Calculated properties

DFT-PBEsol run on Cu4S3(0001) surface (R-3m) finished: vacuum work function = 5.19 eV
PBEsol ΔSCF, scaled to measurement run on Li8Sr3Ca3Si4N12 (P2) finished: estimated energy of the first Ce³⁺ 4f–5d absorption band = 2.44 eV